With DFT-LDA, we obtain for rhombohedral germanium telluride (uniaxially strained by +0.5% along [1-100]) a volume per atom of 26 Å³/atom. Measurements on unstrained GeTe (Fm-3m) find a volume of 26.81 Å³/atom (diffraction).

With rVV10, we obtain for CsHI2 in C2/c, no. 15 (remark: without LO-TO splitting) a highest Γ-point phonon frequency of 750 cm⁻¹.

With DFT-LDA, we obtain for Ta2Mo4C3N3 in P3m1 an electronic density of states near the Fermi level (within about 0.4 eV) of 0.387 states/eV per atom.

With DFT-LDA, we obtain for rock salt magnesium selenide (uniaxially strained by -3% along [111]) a lowest optical-branch frequency at the BZ center (negative for an imaginary mode) of 208.3 cm⁻¹.

With DFT-LDA, we obtain for InGa3AlAs5 in R3m (remark: doubtful: it includes the strain energy of another functional's geometry) a formation energy per atom of -0.3 eV/atom.

With DFT (PBEsol), we obtain for ScMnPt2 in I4/mmm, no. 139 a polycrystalline longitudinal sound velocity of 4.554 km s⁻¹, an isotropic aggregate VS of 2.393 km s⁻¹ and a ΘD (elastic) of 319.2 K.

With DFT (PBEsol), we obtain for La2Al2Se in R-3m, no. 166 a single-crystal elastic constant C33 of 85.11 GPa, a single-crystal elastic constant C44 of 57.41 GPa, a direction-averaged Drude plasma frequency of 2.570 eV, a free-carrier plasma energy in the ab plane of 2.528 eV, a ħω_p,c of 2.650 eV and a direction-averaged resistivity scaling figure of merit (ρ0λ) of 33.56 10⁻¹⁶ Ω m².

Calculations on NbWAu8 in Cmmm, no. 65 with PET-MAD-S 1.6 (machine-learned potential) yield a volume per atom of 17 Å³/atom.

With HSE06 hybrid DFT, we obtain for Al2Ru in P4/mmm, no. 123 a calculated band-gap energy of 0.0 eV. In experiments on Al2Ru (Fddd), the band gap is 0.3 eV (polycrystal, 95% dense, Arrhenius fit of resistivity above 500 K).

With DFT (PBEsol), we obtain for palladium silicide in I4/mmm, no. 139 a volume per atom of 14 Å³/atom. Measurements on Pd2Si (P-62m) find a volume of 13.94 Å³/atom (diffraction).

Calculations on hafnium silicate in I41/a, no. 88 (in the unit cell of TiSiO4) with HSE06 hybrid DFT yield a calculated minimum direct energy gap of 7.168 eV.

Calculations on yttrium indium oxide in Cm, no. 8 with DFT-LDA (remark: doubtful: it includes the strain energy of another functional's geometry) yield a mixing enthalpy with respect to C2/m Y2O3 and C2/m In2O3 of 16.38 meV per atom.

With HSE06 hybrid DFT, we obtain for CaRhN in P4/mmm a volume per atom of 16 Å³/atom.

Calculations on LiCaCoH6 in F-43m, no. 216 (-1% (110) biaxial strain) with DFT (PBEsol) yield a lowest optical-branch frequency at the BZ center (negative for an imaginary mode) of 194.2 cm⁻¹, an average electronic part of the relative permittivity of 4.623 and a zero-frequency electronic refractive index (directional average) of 2.150.

With HSE06 hybrid DFT, we obtain for KAgBiCl6 in C2 (remark: doubtful: the average over energy may be far from the value at the Fermi level itself, and can even change the other way) an electronic density of states near the Fermi level (within about 0.2 eV) of 0.589 states/eV per atom.

Calculations on SiGe in I212121, no. 24 with DFT-LDA yield a volume per atom of 21 Å³/atom.

With r2SCAN meta-GGA, we obtain for Ga4BP4Sb in R3m, no. 160 a lowest optical-branch frequency at the BZ center (negative for an imaginary mode) of 43.78 cm⁻¹.

With DFT-LDA, we obtain for NbVMo in P3m1 a volume per atom of 15 Å³/atom.

With r2SCAN+D3(BJ), we obtain for Pt3TeSe5 in P3m1, no. 156 a lowest optical-branch frequency at the BZ center (negative for an imaginary mode) of 28.05 cm⁻¹.

With r2SCAN meta-GGA, we obtain for Hf2Ge in I4/mcm, no. 140 (-1% (001) biaxial strain) an electronic density of states near the Fermi level (within about 0.2 eV) of 0.352 states/eV per atom, an E_strain of 3.821 meV per atom and a half-trace of the in-plane stress tensor (compression negative) of -3.222 GPa.

With PET-OMat-S (machine-learned potential), we obtain for MnFeAuC in P2/m, no. 10 a volume per atom of 12 Å³/atom.

Calculations on CaMg2Al2 in I4/mmm, no. 139 with HSE06 hybrid DFT yield a lowest optical-branch frequency at the BZ center (negative for an imaginary mode) of 132.3 cm⁻¹.

Calculations on barium peroxide in Pa-3, no. 205 with DFT (PBEsol) yield a calculated band-gap energy of 2.6 eV.

With DFT (PBEsol), we obtain for kesterite-type copper zinc germanium sulfide (-3% (110) biaxial strain) a volume per atom of 18 Å³/atom.